* AlGaIn3AsSb4 [Pm, monoclinic]: r2SCAN (remark: doubtful: the k-mesh, or the interpolation on it, may be too coarse) lattice constant a 7.716 Å, lattice constant b 4.486 Å
* Ir3Ca5O12 [P-62m, hexagonal], Mn on the Ir site, substituted fraction x = 1/6: r2SCAN lattice constant a 9.374 Å, lattice constant c 3.185 Å, mean distance from the doped site to its 6 nearest neighbours 1.946 Å, change in volume per atom -0.441 %
* ThCr2Si2-type Rh2SrAs2: r2SCAN lattice constant a 4.044 Å, lattice constant c 12.19 Å; vs measured: a = 4.112, c = 11.431 Å (single crystal, single-crystal X-ray diffraction)
* ZnHg5SeTe5 [P1, triclinic]: r2SCAN lattice constant a 4.552 Å, lattice constant b 9.098 Å, lattice constant c 10.16 Å
* ordered PtSe1.6Te0.4 [P3m1, trigonal]: r2SCAN+D3(BJ) lattice constant a 3.799 Å, lattice constant c 25.95 Å
* TiGe3O8 [Pmmm, orthorhombic], Al on the Ge site (site 2 of 3), substituted fraction x = 1/9: r2SCAN lattice constant a 2.881 Å, lattice constant b 6.298 Å, lattice constant c 6.346 Å, mean distance from the doped site to its 6 nearest neighbours 1.914 Å, change in volume per atom -0.108 %
* 1T-palladium ditelluride, W on the Pd site, substituted fraction x = 1/9: r2SCAN lattice constant a 4.040 Å, lattice constant c 5.405 Å, mean distance from the doped site to its 6 nearest neighbours 2.709 Å, change in volume per atom 1.919 %
* tetragonal SiS2 [I-42d], In substituting for Si, 1 in 16: r2SCAN lattice constant a 5.557 Å, lattice constant c 8.811 Å, mean distance from the doped site to its 4 nearest neighbours 2.453 Å, change in volume per atom 1.422 %
* Cu2Sb-type MnAlGe [P4/nmm], Ni substituting for Ge, 25% Ni: PBEsol lattice constant a 3.773 Å, lattice constant c 5.897 Å, mean distance from the doped site to its 9 nearest neighbours 2.550 Å, change in volume per atom -2.699 %
* MgZn3W4O16 [P2]: HSE06 lattice constant a 6.755 Å, lattice constant b 5.730 Å, lattice constant c 6.837 Å
* In2AgNb [P4/mmm, tetragonal], Cu on the Ag site, substituted fraction x = 1/8: r2SCAN lattice constant a 4.357 Å, lattice constant c 4.042 Å, mean distance from the doped site to its 12 nearest neighbours 2.975 Å, change in volume per atom -0.847 %
* VPbO3Cl [Pnma, orthorhombic]: r2SCAN lattice constant a 10.19 Å, lattice constant b 5.273 Å, lattice constant c 7.186 Å, density 5.874 g/cm³, mean distance to the nearest neighbour 2.025 Å, shortest distance between two atoms 1.607 Å; vs measured: a = 10.058, b = 5.289, c = 7.187 Å (single crystal, 298 K, single-crystal X-ray diffraction, on the paper's own axes)
* Bi16Se11Cl [R3m]: r2SCAN+D3(BJ) lattice constant a 8.623 Å, lattice constant c 40.16 Å
* Zn3Ag9La [P-1, triclinic], Cd on the Ag site (10-fold site), substituted fraction x = 1/18: r2SCAN lattice constant a 5.274 Å, lattice constant b 7.105 Å, lattice constant c 7.194 Å, mean distance from the doped site to its 10 nearest neighbours 2.824 Å, change in volume per atom 0.669 %
* chalcopyrite copper gallium sulfide, Sn on the Ga site, substituted fraction x = 1/8: r2SCAN lattice constant a 5.351 Å, lattice constant c 10.66 Å, mean distance from the doped site to its 4 nearest neighbours 2.567 Å, change in volume per atom 2.604 %
* Al3ErC3 [P6_3/mmc, hexagonal]: PBEsol lattice constant a 3.403 Å, lattice constant c 17.05 Å
* Cu3BiSe4 [I-42m], Sn substituting for Bi, 1 in 4: r2SCAN lattice constant a 5.699 Å, lattice constant c 11.38 Å, mean distance from the doped site to its 4 nearest neighbours 2.597 Å, change in volume per atom -1.130 %
* AlRu4TaTi2 [P4/mmm, tetragonal], Fe on the Ru site, substituted fraction x = 1/16: r2SCAN lattice constant a 4.335 Å, lattice constant c 6.129 Å, mean distance from the doped site to its 8 nearest neighbours 2.628 Å, change in volume per atom -0.657 %
* Cu2CdSnSe2Te2 [Fmm2]: r2SCAN lattice constant a 8.556 Å, lattice constant b 8.588 Å, lattice constant c 11.90 Å
* Al7Ag2CaSr2 [C2/m, monoclinic]: r2SCAN lattice constant a 9.893 Å, lattice constant b 5.714 Å, lattice constant c 9.652 Å
* MnLi2TeO6 [R3, rhombohedral], Nb on the Te site, substituted fraction x = 1/4: r2SCAN lattice constant a 4.991 Å, lattice constant c 13.13 Å, mean distance from the doped site to its 6 nearest neighbours 1.977 Å, change in volume per atom 0.767 %
* zinc tungstate [P2/c, monoclinic], Ge on the Zn site, substituted fraction x = 1/4: r2SCAN lattice constant a 4.733 Å, lattice constant b 5.779 Å, lattice constant c 4.958 Å, mean distance from the doped site to its 6 nearest neighbours 2.212 Å, change in volume per atom 3.144 %
* HfYN2 [R-3m, rhombohedral]: r2SCAN lattice constant a 3.296 Å, lattice constant c 16.42 Å, density 9.525 g/cm³, mean distance to the nearest neighbour 2.307 Å, shortest distance between two atoms 2.268 Å
* WBa2O5 [Pnma, orthorhombic]: HSE06 lattice constant a 7.444 Å, lattice constant b 5.728 Å, lattice constant c 11.51 Å; vs measured: a = 7.383, b = 5.714, c = 11.47 Å (single crystal, single-crystal X-ray diffraction, on the paper's own axes)